Calculated properties

Task: estimate the DFT-PBEsol result for CdNi2O4 (Fd-3m, no. 227) (spins ferromagnetic).
Answer: ΔE_f -0.88 eV per atom

Q: What does DFT-PBE give for copper (Cu) (Fm-3m, no. 225)?
A: The atomic volume is 12.1 Å³ per atom.
Experiment gives it a volume of 11.60 Å³/atom (diffraction).

Task: estimate the DFT-r2SCAN result for TiTaAl6 (Cmmm, no. 65) (+3% biaxial strain in the (010) plane).
Answer: lattice parameter along the a axis 5.569 Å, unit-cell parameter b 8.443 Å, c lattice constant 5.572 Å, density 4.953 g/cc, average nearest-neighbor distance 2.784 Å and minimum first-shell distance around Ti 2.784 Å

Q: What does SevenNet-0 (machine-learned potential) give for tetragonal spinel lithium zinc niobate (-1% biaxial strain in the (100) plane)?
A: The strain energy per atom is 1.249 meV atom⁻¹ and the average in-plane stress (tensile positive) is -1.738 GPa.